First-principles data

Ag2Y [I4/mmm] / r²SCAN / energy of formation -0.32 eV/atom; vs experiment: formation enthalpy = -79.8 kJ/mol, or -0.2757 eV/atom (high-temperature direct synthesis calorimetry)
KNbO3 [R-3] / HSE06 / energy of formation -2.60 eV/atom; vs experiment: KNbO3 (orthorhombic perovskite, Amm2): formation enthalpy = -1336 kJ/mol (powder, 298 K, oxide melt solution calorimetry with thermochemical cycle)
ordered Mg0.25Cd0.75S [P-43m], substitutional arsenic impurity at the sulfur site (As(S)) / r2SCAN+rVV10, against HSE06's band edges / defect's donor level, below the conduction-band bottom 2.07 eV / defect's acceptor level, above the valence-band top 1.29 eV / defect's deepest level, from the nearer band edge 1.29 eV / peak of the defect's emission 1.00 eV / defect's classical barrier to capture 0.60 eV
Ag6Pd [R-3m] / r²SCAN / energy of formation -0.01 eV/atom
ordered AcTe0.5Se0.5 [R-3m] / r2SCAN+rVV10 / density 8.04 g/cm³ / energy above competing phases -2 meV/atom / cohesive energy 5.19 eV/atom / states at Fermi level 0.39 per eV per atom
Ba24NiO40V7 [I-4m2] / r2SCAN+U / volume 17.5 Å³/atom
(010)-oriented B2Mo2Ru surface [Pnnm] / r²SCAN / work function 5.01 eV
Ti3N [R-3c], (0001) surface, slab: large / r²SCAN / adsorption energy of CO by r2SCAN -3.893 eV